* PbSn₃Te₄ (Cmmm, orthorhombic): r²SCAN+rVV10 (remark: In frozen waves, with the same functional and other k-points, the mode nearest to the one at 48i cm⁻¹ lies at 33i, so that frequency is doubtful; In frozen waves, with the same functional and other k-points, the mode nearest to the one at 47i cm⁻¹ lies at 33i, so that frequency is doubtful) bulk modulus 46 GPa
* BaZnBi2 (I4/mmm): r²SCAN+rVV10 bulk modulus 37 GPa
* TiNb₃N₄ (Pm-3m, cubic): r²SCAN (remark: In frozen waves, with the same functional and other k-points, the mode nearest to the one at 224i cm⁻¹ lies at 199i, so that frequency is doubtful) bulk modulus 317 GPa
* Ba₃GeO₄ (Pmn2₁, orthorhombic): r²SCAN bulk modulus 37 GPa
* A15 triniobium aluminide: r²SCAN (remark: In frozen waves, with the same functional and other k-points, the mode nearest to the one at 112i cm⁻¹ lies at 89i, so that frequency is doubtful; In frozen waves, with the same functional and other k-points, the mode nearest to the one at 49i cm⁻¹ lies at 89i, so that frequency is doubtful) bulk modulus 165 GPa; vs experiment: bulk modulus = 177 GPa (powder)
* Sb(TeO3)Cl (Pnma): r²SCAN+rVV10 bulk modulus 34 GPa
* lead zirconate (Amm2, orthorhombic): r²SCAN bulk modulus 132 GPa; vs experiment: PbZrO3 (Pbam): bulk modulus = 102 GPa
* Y₅Mo₂O₁₂ (C2, monoclinic): r²SCAN+U bulk modulus 164 GPa